{"formula": "WTiHfSi6", "sg": "P2", "xc": "DFT-PBEsol", "mean atomic volume [Å^3/atom]": 14.2}
{"formula": "Zr2N2ClBr", "sg": "Pmm2", "case": "+0.8% (001) biaxial strain", "xc": "PBE+D3(BJ)", "mean atomic volume [Å^3/atom]": 20.6}
{"formula": "ordered Ge1.5Sn1.5N4", "sg": "P-6", "xc": "PET-OMat-S (machine-learned potential)", "remark": "without LO-TO splitting", "highest optical phonon frequency at Γ [1/cm]": 811}
{"formula": "CuPt-ordered InP0.5As0.5", "sg": "R3m", "case": "-2% (0001) biaxial strain", "xc": "MACE-MPA-0 (machine-learned potential)", "E(ε) − E(0) [meV atom⁻¹]": 8.587, "⟨σ_∥⟩ (tension positive) [GPa]": -2.503}
{"formula": "ordered In0.5Ga0.5N", "sg": "Pmc21", "case": "-1% [001] uniaxial strain", "xc": "DFT-PBE", "a [angstrom]": 3.386, "unit-cell edge length b [angstrom]": 5.923, "lattice parameter c [angstrom]": 5.454, "D_calc [g/cc]": 6.454, "⟨d_NN⟩ [angstrom]": 2.019, "shortest In–neighbor distance in the first coordination shell [angstrom]": 2.148}
{"formula": "ScGaO3", "sg": "R-3", "xc": "optB86b-vdW", "remark": "doubtful: it includes the strain energy of another functional's geometry", "formation energy per atom [eV per atom]": -2.88}
{"formula": "NbYO4", "sg": "P-4m2", "case": "pressure: 12 GPa", "xc": "DFT-r2SCAN", "calculated E_g (direct) [eV]": 2.622, "lab value": "NbYO4 (C2/c) at ambient pressure: band gap 4.1 eV (powder, absorption edge and luminescence excitation)"}
{"formula": "fluorite-type SnO2", "sg": "Fm-3m", "xc": "DFT-PBE", "formation energy per atom [eV per atom]": -1.39, "lab value": "SnO2 (tetragonal, P42/mnm): formation enthalpy -580.7 kJ/mol (298 K)"}
{"formula": "In2EuSi2", "sg": "P4mm", "xc": "PET-OMat-S (machine-learned potential)", "mean atomic volume [Å^3/atom]": 29.2}
{"formula": "MgZnO2", "sg": "R3m", "case": "-3% biaxial strain in the (0001) plane", "xc": "rigid-ion Morse (force field)", "E(ε) − E(0) [meV atom⁻¹]": 16.34, "⟨σ_∥⟩ (tension positive) [GPa]": -7.556}
{"formula": "Ni3Co5Fe8", "sg": "P2/m", "case": "+1.6% (001) biaxial strain", "xc": "DFT-PBE", "mean atomic volume [Å^3/atom]": 11.7}
{"formula": "ordered W0.5Mo0.5O3", "sg": "P4/mmm", "case": "pressure: 3 GPa", "xc": "PET-OMat-S (machine-learned potential)", "lowest zone-center optical phonon frequency (negative if imaginary) [1/cm]": -297.3}